Compound & Space group & Theory & Average volume per atom [Å³/atom] & lab value \\
\hline
K2CdSnO4 & C2 & DFT (r2SCAN) & 18 & - \\
Magnéli phase V6O11 & - & DFT (r2SCAN) & 10 & volume 10.00 Å³/atom (diffraction) \\
chalcopyrite LiAlTe2 & - & B3LYP & 31 & - \\
ZnInGaO4 & R3m & HSEsol & 11 & - \\